Computed values

r2SCAN gives rhombohedral Br2CaHg [R-3m, rhombohedral] (remark: without LO-TO splitting) a highest-frequency Γ mode without LO–TO splitting of 233 cm-1.
MACE-MPA-0 (machine-learned potential) predicts that AlB2P2As [Imm2] (+1% biaxial strain in the (100) plane) has a strain energy of 1.808 meV per atom and an average in-plane normal stress (+ tensile, − compressive) of 1.935 GPa.
SOGGA11 predicts that Sc2ZrPt3 [Immm] has a D(E) averaged from about 0.2 eV below to about 0.2 eV above E_F of 0.520 states/eV per atom.
r2SCAN predicts that AlGa2PO7 [Cm] has a direction-averaged optical dielectric constant of 3.056 and a static refractive index n(0) averaged over directions of 1.748.
r2SCAN predicts that tetragonal Cl4Cs2Yb [I4/mmm, tetragonal] has a formation enthalpy of -2.47 eV atom⁻¹.
r2SCAN gives monoclinic AgCd2GaS3Se [Cm, monoclinic] a crystal density of 4.947 g/cm³, a nearest-neighbor distance averaged over all atoms of 2.400 Å, a unit-cell parameter a of 8.346 Å, a cell length b of 8.317 Å, a c-axis length of 6.937 Å and a β (conventional cell) of 126.4 °.
PET-MAD-S 1.6 (machine-learned potential) gives CsInS2 [R-3m] a formation enthalpy of -1.12 eV atom⁻¹.
r2SCAN gives rhombohedral BeCdS4Zn2 [R3m, rhombohedral] a volume per atom of 19.6 Å^3/atom.
r2SCAN predicts that monoclinic Se7Sn5 [C2/m, monoclinic] has a lowest zone-center optical phonon frequency (negative if imaginary) of -40.94 cm-1.
HSE06 gives Ag2CuNbTe4 [P-42m] a calculated bandgap energy of 1.57 eV.
rMS-RPBEl predicts that orthorhombic AgCoInPd [Pmmm, orthorhombic] (cell parameters taken from PtPdAgIn) has a D(E) averaged from about 0.2 eV below to about 0.2 eV above E_F of 0.409 states/eV per atom, an average v_F of 5.449 10⁵ m/s, a spin polarization near E_F of -7.49 % and a largest atomic spin magnetic moment of 1.864 μB.
r2SCAN+D4 gives tetragonal beryllium telluride [P42/mnm, tetragonal] (+2% uniaxial deformation along [110], cell otherwise fixed) a lowest zone-center optical phonon frequency (negative if imaginary) of 27.14 cm-1, a direction-averaged optical dielectric constant of 6.516 and a static refractive index n(0) averaged over directions of 2.553. As measured, unstrained BeTe (F-43m) has an electronic permittivity of 6.9 and a refractive index of 2.65 (at 589 nm).
PET-MAD-S 1.6 (machine-learned potential) predicts that chalcopyrite AuInTe2 (remark: without LO-TO splitting) has a highest-frequency Γ mode without LO–TO splitting of 163 cm-1.
PET-MAD-S 1.6 (machine-learned potential) predicts that MgZnSSe [Pmm2] (at 2 GPa) has a volume per atom of 22.0 Å^3/atom.
PBEsol gives cubic Au2CeMg [Fm-3m, cubic] a volume per atom of 21.2 Å^3/atom.
PBEsol gives trigonal Ba2F2S [P-3m1, trigonal] (cell parameters taken from Sr2SF2) a lowest zone-center optical phonon frequency (negative if imaginary) of 93.36 cm-1, a direction-averaged optical dielectric constant of 3.728, a static refractive index n(0) averaged over directions of 1.931 and an optical anisotropy Δn (n_e − n_o) of -0.076.
TASK predicts that InGa3P4 [R3m] (on the lattice of InGa3As4) has a calculated bandgap energy of 1.51 eV.
PET-OMAD-S (machine-learned potential) predicts that rhombohedral AuCa2P [R3m, rhombohedral] has an elastic stiffness c44 of 21.75 GPa, a Voigt-Reuss-Hill Poisson ratio ν_VRH of 0.304, an isotropic aggregate V_P of 3.646 km s⁻¹, a shear sound speed (polycrystalline) of 1.934 km s⁻¹ and an elastic Debye temperature θ_D of 217.8 K.
M08-HX predicts that trigonal ordered Ga0.375Al0.625N [P3m1, trigonal] has a calculated smallest direct gap of 7.290 eV.
SOGGA predicts that rutile tin dioxide (+3% [001]/[110] shear strain) has a strain energy of 3.051 meV per atom and a shear stress τ of 2.680 GPa.
LDA predicts that orthorhombic GaW [Cmcm, orthorhombic] has a formation enthalpy of 0.19 eV atom⁻¹.
HSEsol+SOC predicts that rhombohedral Bi4Ga4HgSe [R3m, rhombohedral] (remark: doubtful: so small a gap may close between the k-points) has a calculated bandgap energy of 0.02 eV.
r2SCAN+SOC gives Ni2P [I4/mcm] (at 8 GPa) a D(E) averaged from about 0.2 eV below to about 0.2 eV above E_F of 0.625 states/eV per atom.
AK13 gives NaGaO2 [I-42d] a direction-averaged optical dielectric constant of 2.626, a static refractive index n(0) averaged over directions of 1.620 and an optical anisotropy Δn (n_e − n_o) of 0.005.